YCoAl2 (Cmcm), +1.5% uniaxial strain along [100] | r²SCAN (remark: without LO-TO splitting) | highest zone-center phonon frequency 358 cm-1
AlGa2N3 (P3m1), P = 20 GPa | r²SCAN | lattice constant a 3.067 Å | lattice constant c 7.516 Å | density 5.655 g/cm³ | mean distance to the nearest neighbour 1.865 Å | shortest distance from N to its first shell of neighbours 1.832 Å | longest distance from N to its first shell of neighbours 1.908 Å
ordered InSbTe1.5Se1.5 (Pm) | BEEF-vdW (remark: doubtful) | hole mass (harmonic mean over directions) 0.418 m_e
Ir4Nb (I4/m) | r²SCAN | volume 15 Å³/atom
NbBiBa2O6 (R-3), +2% isotropic strain within the (0001) plane | PBEsol | theoretical smallest direct gap 2.083 eV; vs experiment: NbBiBa2O6 (double perovskite, R-3): smallest direct gap = 3.24 eV (film, UV-vis transmission and reflection)
Y2SH4 (R-3m) | PBEsol | lowest optical phonon at the zone centre (negative if imaginary) 117.0 cm⁻¹
β-Ni4Mo | HSE12 | theoretical band gap 0.0 eV; vs experiment: band gap = 0 eV (metallic, no gap)
ordered In0.5Al0.5As0.75P0.25 (Amm2) | HSE06 | theoretical band gap 1.7 eV
PdIr (P4/mmm) | r²SCAN | phonon-limited resistivity at 300 K 9 μΩ cm
In2ZnLaAg (I4mm) | PBEsol | phonon-limited resistivity at 300 K 23 μΩ cm
InCr2 (I4/mmm) | PBEsol | elastic Debye temperature 441.2 K
PtV7 (I4/mmm) | r²SCAN | formation energy -0.3 eV/atom
InAl2P2Sb (P3m1), +3.6% biaxial strain in the (0001) plane | r²SCAN | energy relative to the unstrained cell 25.72 meV/atom | mean in-plane stress, positive in tension 4.405 GPa
SnZnRh (F-43m), keeping the AgZnSn lattice | r²SCAN | density of states within about 0.2 eV of the Fermi level 0.550 states/eV per atom | mean Fermi velocity 7.827 10⁵ m/s | Drude plasma energy (mean over directions) 6.789 eV | resistivity times mean free path, ρλ (mean over directions) 9.174 10⁻¹⁶ Ω m²
Al2PdCuZr2 (C2/m) | PBEsol (remark: doubtful: two programs disagree under PBEsol) | net magnetic moment 0.1 μB/atom
PtRh7 (Fm-3m) | r²SCAN | phonon-limited resistivity at 300 K 6 μΩ cm
CaMgO2 (R-3m), -1.6% isotropic strain within the (0001) plane | rigid-ion Morse (force field) | energy relative to the unstrained cell 4.568 meV/atom | mean in-plane stress, positive in tension -4.041 GPa
CdBe4SSe4 (I-4m2) | PET-OMat-S (machine-learned potential) | formation energy -0.8 eV/atom
In4NiCoY2 (Amm2) | HSE06 | theoretical band gap 0.0 eV
InNi2Y2 (Immm) | r²SCAN | lowest optical phonon at the zone centre (negative if imaginary) 103.5 cm⁻¹
AlNaAsH (P63mc) | PBEsol (remark: without LO-TO splitting) | highest zone-center phonon frequency 1604 cm-1
ZrCu2SiGe (Cmcm) | TM | formation energy -0.5 eV/atom
SnPb2O4 (P1), +1.5% biaxial strain in the (001) plane | r2SCAN+rVV10 | lattice constant a 5.138 Å | lattice constant b 5.931 Å | lattice constant c 8.275 Å | density 7.917 g/cm³ | mean distance to the nearest neighbour 2.109 Å | shortest distance from Pb to its first shell of neighbours 2.154 Å
Zn3STe2 (Imm2) | PBEsol | volume 25 Å³/atom